Crystal & Symmetry & System & Theory & Cell volume per atom [Å³ per atom] & experiment \\
\hline
O3-NaRhO2 & - & under biaxial strain of -4.5% in the (0001) plane & GGA-PBEsol & 10.2 & unstrained NaRhO2 (R-3m): volume 10.75 Å³/atom (diffraction) \\
tetragonal C3 Si2 Ta1 & I-4m2 & - & GGA-PBEsol & 11.6 & - \\
wurtzite GaN & P63mc & -1% uniaxial strain along [0001] & AM05 & 11.4 & unstrained GaN (P63mc): volume 11.52 Å³/atom (diffraction) \\
LuCu2Si2 & I4/mmm & - & GGA-PBE & 15.5 & - \\
zinc-blende CdS & F-43m & +4.5% biaxial strain in the (001) plane & GGA-PBE & 26.4 & unstrained CdS (F-43m): volume 24.81 Å³/atom (diffraction) \\
cubic potassium antimonide & - & - & GGA-PBEsol & 36.2 & volume 38.29 Å³/atom (diffraction) \\
Heusler TiPd2Sn & Fm-3m & - & LDA & 15.8 & - \\
trigonal calcium magnesium arsenide (CaMg2As2) & P-3m1 & - & PET-MAD-S 1.6 (machine-learned potential) & 23.3 & volume 23.26 Å³/atom (diffraction) \\
tetragonal B2 P1 Sb1 & P-4m2 & at 4 GPa & rSCAN & 14.1 & - \\
tetragonal Al1 P3 Sb2 & I-4m2 & - & PET-OMAD-S (machine-learned potential) & 24.8 & - \\
L10 TiGa & P4/mmm & - & LDA & 14.6 & - \\
CaC2-I & I4/mmm & -3% uniaxial strain along [110] & r²SCAN & 15.7 & unstrained CaC2 (P-1): volume 16.32 Å³/atom (diffraction) \\
minrecordite CaZnC2O6 & - & - & PET-OMAD-S (machine-learned potential) & 10.7 & - \\
tetragonal beryllium mercury sulfide (BeHgS2) & P-4m2 & - & revPBE+D3(BJ) & 18.9 & - \\
rhombohedral calcium metasilicate (CaSiO3) & R-3c & - & PBE+D3(BJ) & 13.7 & CaSiO3 (P-1): volume 13.23 Å³/atom (diffraction) \\
hexagonal diamond silicon & P6_3/mmc & +1.6% axial strain in the [11-20] direction & rSCAN & 20.3 & unstrained Si (Fd-3m): volume 20.02 Å³/atom (298 K, diffraction) \\
rock-salt magnesium sulphide & Fm-3m & at 10 GPa & GGA-PBEsol & 15.7 & MgS (Fm-3m) at ambient pressure: volume 17.61 Å³/atom (diffraction) \\
rock-salt rubidium bromide & Fm-3m & - & GGA-PBE & 43.2 & volume 40.65 Å³/atom (diffraction) \\
T2-MgAl2C2 & - & - & LDA & 11.1 & volume 11.49 Å³/atom (298 K, diffraction) \\
zinc-blende CdTe & F-43m & - & GGA-PBEsol & 34.2 & volume 34.01 Å³/atom (diffraction) \\
orthorhombic potassium copper phosphide (K2CuP) & Cmcm & - & WC & 25.4 & - \\
TiMoZrC & P63mc & - & MACE-MPA-0 (machine-learned potential) & 15.2 & - \\
rhombohedral lead tin selenide (PbSnSe2) & R-3m & - & GGA-PBE & 28.9 & - \\
rhombohedral aluminium carbide & - & at 5 GPa & GGA-PBEsol & 11.2 & Al4C3 (R-3m) at ambient pressure: volume 11.42 Å³/atom (diffraction) \\
rock-salt lead(II) telluride & - & under biaxial strain of +2.25% in the (001) plane & GGA-PBE & 36.7 & unstrained PbTe (Fm-3m): volume 33.61 Å³/atom (298 K, diffraction) \\
cubic tin monophosphide & - & - & r²SCAN & 21.4 & - \\
trigonal tantalum niobium silicide (TaNbSi) & P3m1 & - & GGA-PBEsol & 17.2 & - \\
antiperovskite Sc3InN & Pm-3m & - & LDA & 16.7 & volume 17.60 Å³/atom (diffraction) \\
cubic magnesia (MgO) & Fm-3m & - & SevenNet-0+D3(BJ) (machine-learned potential) & 9.3 & volume 9.34 Å³/atom (diffraction) \\
fcc platinum & - & under biaxial strain of +2.4% in the (001) plane & EAM (force field) & 15.3 & unstrained Pt (Fm-3m): volume 15.09 Å³/atom (diffraction) \\
monoclinic AgAl5 intermetallic & P2/m & - & r²SCAN & 16.2 & - \\
NaCuSi & P63/mmc & - & PET-MAD-S 1.6 (machine-learned potential) & 20.5 & - \\